Computed values

rev-vdW-DF2 predicts that V3TeSe5 (space group Cm, no. 8) has a computed band gap of 0.00 eV.
HSE06 hybrid DFT predicts that the Cs2MnF2Cl4 (100) surface (space group I4/mmm, no. 139) (3.4 Å slab) has a computed band gap of 2.39 eV.
HSE06 hybrid DFT gives the (100) surface of CaZrV2O8 (space group I-4m2) (3.5 Å film) a computed band gap of 4.43 eV.
HSE12s+SOC gives the ordered In0.5Ga1.5NAs (11-20) surface (space group R3m, no. 160) (5.4 Å slab) a computed band gap of 1.03 eV.
PBEsol+DMFT predicts that Mn5Ge (space group Cmmm, no. 65) has a computed band gap of 0.00 eV.
In the lab, GaP0.6As0.4 (alloy, F-43m) shows a band gap of 2.1 eV (300 K). HSE06 hybrid DFT gives ordered GaP0.6As0.4 (space group Imm2, no. 44) a computed band gap of 2.01 eV.
DFT (PBEsol) gives the Pu2Ni2In (100) surface (space group P4/mbm, no. 127) (10.6 Å slab) (remark: not the ground state) a computed band gap of 0.00 eV.
HSE06 hybrid DFT predicts that a (10-10)-oriented film of Mn3Ga (approx. thickness 9 Å, Al instead of the outermost Ga) has a computed band gap of 0.00 eV.